Computed values

r²SCAN predicts that Ac2O3 (space group P-3m1) has a static dielectric constant of 24.1.
HISS gives YRhZn (space group Cmcm) a density of states within about 0.2 eV of the Fermi level of 0.424 states/eV per atom.
HSE06+D3 gives monoclinic Se<sub>2</sub>S (space group C2) (+1% isotropic strain within the (010) plane) a calculated smallest direct gap of 2.754 eV.
LAK gives monoclinic Al<sub>2</sub>InScN<sub>4</sub> (space group C2/m) a calculated band gap of 2.60 eV.
DD-r2SCANH+SOC predicts that triclinic V<sub>5</sub>NbHf<sub>2</sub>S<sub>12</sub> (space group P1) (+3.6% isotropic strain within the (001) plane) has a calculated band gap of 1.16 eV.
r²SCAN predicts that MgIn2ZnF6 (space group Fm-3m) has a calculated smallest direct gap of 3.025 eV.
GGA-PBEsol gives trigonal B<sub>3</sub>As<sub>2</sub>Sb (space group P3m1) a calculated band gap of 0.60 eV.
r²SCAN gives Cu4SnAs10 (space group R3m) a formation energy of 0.00 eV per atom.
GGA-PBEsol gives cubic ZnBeB (space group F-43m) a lowest optical phonon at the zone centre (negative if imaginary) of 344.8 cm⁻¹, an electron-phonon coupling constant λ of 0.492 and an electrons' mean free path at 300 K of 12.03 nm.
r²SCAN gives PtPd2 (space group P-3m1) (+3% biaxial strain in the (0001) plane) (remark: without LO-TO splitting) a highest zone-center phonon of 198 cm⁻¹.
PBEsol on HSE06 bands+SOC gives 3R-molybdenum ditelluride (at p = 3 GPa) (remark: doubtful) an electron mobility at 300 K (mean over directions) of 175.8 cm²/(V s), an electron mobility at 300 K (in the basal plane) of 152.1 cm²/(V s), an electron mobility at 300 K (along c) of 223.1 cm²/(V s) and a hole mobility at 300 K (along c) of 20.40 cm²/(V s).
GGA-PBEsol gives cubic ordered HgTe<sub>0.75</sub>S<sub>0.25</sub> (space group P-43m) a shear modulus (Hill average) of 11.41 GPa, a Young's modulus (Hill average) of 31.59 GPa, a highest zone-centre vibration of the computed cell of 217.5 cm⁻¹, an energy of mixing from HgTe and HgS in the F-43m structure of 22.43 meV/atom, a Poisson's ratio (Hill average) of 0.384 and a longitudinal speed of sound in a polycrystal of 2.775 km/s.
HISS predicts that tetragonal ZnY<sub>4</sub>Ge<sub>3</sub> (space group P4/mmm) has a density of states within about 0.2 eV of the Fermi level of 0.535 states/eV per atom.
HSE predicts that HfTiCu (space group I4mm) (-1.5% uniaxial strain along [100]) has a calculated band gap of 0.00 eV.
r²SCAN gives hexagonal BaLiSb (space group P6<sub>3</sub>/mmc) a volume of 32.1 Å³ per atom. As measured, it has a volume of 31.22 Å³/atom (293 K, diffraction).
GGA-PBEsol gives tetragonal SnPt<sub>2</sub>Co (space group P4/mmm) (remark: not the ground state) a bulk modulus of 217 GPa.